Computed values

At the r²SCAN level, the (10-10) surface of Nb2FeCo3 [P63/mmc] shows a surface energy per unit area of 2.75 J/m^2.
At the HSE06 level, alpha-triberyllium dinitride shows a computed bandgap of 4.57 eV. When Be3N2 (Ia-3) is measured, the band gap is 3.8 eV (film, ellipsometry).
According to r²SCAN, Hf4TaN4 [I4/m] has a volume per atom of 12.5 Å3/atom.
According to HSEsol, Pb7MgSn8Te16 [Cm] has a net spin moment of 0.00 Bohr magnetons per atom.
At the PET-MAD level, HfMoN [P4/nmm] (temperature: 1600) shows a thermal expansion anisotropy (α_max − α_min along the cell axes) from 300 K to 1600 K in MD with a universal potential of 3.5 ppm/K.
At the r2SCAN+rVV10 level, BaMgGe [P4/nmm] shows an E_f of -0.66 eV atom⁻¹.
At the r²SCAN level, SrBi4Ti4O15 [Cmc21] shows a modulus of rigidity of 56 GPa and a modulus of elasticity in tension of 138 GPa.
At the r2SCAN+rVV10 level, Ac4Pt3Te [P63/mmc] shows a density ρ of 10.57 g cm⁻³, an energy above the convex hull of competing phases of -2 meV per atom, a cohesive energy Ec of 5.87 eV atom⁻¹ and a density of states at the Fermi level of 0.19 per eV per atom.
According to r²SCAN, SrAu2S2 [I41/amd] (remark: with most of the surface rearranged) has a proportion of the equilibrium crystal habit covered by {001} faces of 0.6 %.
At the r2SCAN+rVV10 level, Hg24Cd7CoSe32 [Cm] shows a density ρ of 7.43 g cm⁻³, an energy above the convex hull of competing phases of 28 meV per atom and a cohesive energy Ec of 2.18 eV atom⁻¹.
According to RPBE, the (110) surface of Mg2Ir5AlB2 [P4/mbm] has an E_ads of CO (RPBE) of -1.808 eV.
At the r²SCAN level, the (100) surface of Ca2Zn5Si [Cmcm] shows an electron work function of 3.87 eV.
At the derived from a search for surface states (r2SCAN) level, AgMgGaSe3 [C2221] (remark: may differ on a face or cut of like energy) shows a bulk bandgap retention at the surface with a semilocal functional of 100 %.
According to r²SCAN, the (331) surface of Tb2PtZn [Fm-3m] has a surface energy per unit area of 1.17 J/m^2.
According to a hydrogen-like model (on r2SCAN+rVV10's band mass), K_Ge in GeAs2Se4 [R-3m] (remark: a hydrogen-like estimate) has an acceptor ionization energy of 0.00 eV and a trap depth of the deepest defect level, relative to the nearest band edge of 0.00 eV.
At the r2SCAN+rVV10 level, the (13-1) surface of AlSb15Br48 [Cm] shows a surface energy per unit area of 0.16 J/m^2.
At the r²SCAN level, the (111) surface of NbRhSi [Pnma] shows a surface energy per unit area of 2.70 J/m^2.
At the r²SCAN level, the (10-1) surface of MnCo4Sn6 [Cm] (remark: on the Mn side of (10−1), N next to Co and Mn, H to Co) shows an EFS(NH3 dissociation, adjacent fragments, r²SCAN) of -1.17 eV.
At the r²SCAN level, the (310) surface of Ba6In7O16 [I-43d] shows a surface energy per unit area of 0.62 J/m^2.
At the r²SCAN level, Ca2Pt4AlSi3 [P-4m2] shows an E_f of -1.05 eV atom⁻¹.
According to the study of a defect (r2SCAN, against HSE06's band edges), interstitial Cu in Sc2In4O9 [P-3c1] has a defect formation energy at mid-gap under the most favorable growth conditions of 1.40 eV and an interstitial formation energy at mid-gap (elemental reference) of 1.40 eV.
At the AMSET (on r2SCAN's bands) level, diindium pentatelluride [C2/m] (light: sun, lifetime: 1, gap: HSE06, bands: semilocal) shows a μn in the cell of 53.0 cm²/Vs and a hole mobility in the cell of 34.0 cm²/Vs.
At the r²SCAN level, the (01-12) surface of ordered Sc4Zr0.5Ti4.5B18 [R-3m] shows a surface energy per unit area of 2.87 J/m^2.
At the r2SCAN+rVV10 level, CaY2O2 [I4/mmm] shows an E_f of -2.53 eV atom⁻¹.
According to r2SCAN+rVV10, Sn3SbTe2 [Pnma] has a net spin moment of 0.00 Bohr magnetons per atom.
According to HSE06 with spin-orbit coupling where it matters, at 300 K, Zr3SiO8 [I-42m] has a density of states effective mass for electrons mde with the HSE06 hybrid functional of 2.75 m_e.
At the r²SCAN level, SrAg6O4 [Pnna] shows a volume per atom of 16.4 Å3/atom. When SrAg6O4 (Pnna) is measured, the volume is 16.39 Å³/atom (diffraction).
At the r2SCAN+rVV10 level, TlSeS2 [P1] shows a bulk modulus B of 16 GPa.
According to r2SCANh, ordered Sr0.0625Ca0.9375GeN2 [I-4] has a computed bandgap of 4.07 eV.
At the r2SCAN+rVV10 level, Ta5Re3 [P4/mmm] shows a weighted surface energy γ̄ (Wulff shape) of 3.72 J/m^2, a Wulff shape flatness of 1.02, an elongation of the equilibrium crystal habit of 1, a sphericity Ψ of the equilibrium particle shape of 0.96 and a 5 nm particle formation energy of 0.038 eV atom⁻¹.
At the r2SCAN+rVV10 level, monosodium cyanamide [Pbcm] shows an E_f of -0.37 eV atom⁻¹.
According to r²SCAN, CuAl3As2Se2 [P-4m2] has a volume per atom of 22.2 Å3/atom.